Calculated properties

DFT-HSE06 predicts that Fe5Li [P4/mmm, No. 123] (remark: without LO-TO splitting) has a top zone-centre optical mode of 362 1/cm.

BLYP gives BaMg [P4/mmm, No. 123] a V/N of 42.1 A^3/atom.

r2SCAN+SOC predicts that Li2Ga [Cmcm, No. 63] ([010] axis strained uniaxially by +1%) has a V/N of 15.3 A^3/atom. Experimentally, unstrained Li2Ga (Cmcm) has a volume of 15.83 Å³/atom (diffraction).

DFT-r2SCAN gives Zr4GaSnC2 [P-6m2, No. 187] a 300 K lattice-scattering resistivity in the basal plane of 17.27 uOhm cm, a 300 K lattice-scattering resistivity along c of 41.67 uOhm cm, an electron-phonon mass enhancement parameter λ of 0.317 and a mean free path of electrons at 300 K of 10.78 nm.

DFT (LDA) predicts that RuCu3 [P-6m2, No. 187] has an enthalpy of formation of 0.19 eV per atom.

DFT-r2SCAN gives Ta2WB2 [P4/mbm, No. 127] an electronic density of states near the Fermi level (within about 0.2 eV) of 0.207 states/eV per atom.

rMS-RPBEl predicts that CsLuSe2 [P63/mmc] has a V/N of 32.5 A^3/atom.

DD-r2SCANH gives bixbyite In2O3 [Ia-3] (-1.5% biaxial strain in the (111) plane) a calculated energy band gap of 3.62 eV. Measurements on unstrained In2O3 (cubic, Ia-3) find a band gap of 2.6 eV (indirect, forbidden).

DFT-HSE06 gives LaY2LuO6 [P3m1, No. 156] a calculated energy band gap of 5.48 eV.

PBEsol+D3(BJ) gives NaGeO6I [P312, No. 149] (remark: doubtful) a harmonic mean of the directional hole effective masses of 4.476 m₀.

r2SCAN+D3(BJ)+SOC gives Ag3TiF7 [Cm, No. 8] (remark: doubtful) a harmonic mean of the directional hole effective masses of 6.475 m₀.

DFT-PBEsol predicts that ZnGeO3 [C2/m, No. 12] (remark: without LO-TO splitting) has a top zone-centre optical mode of 761 1/cm.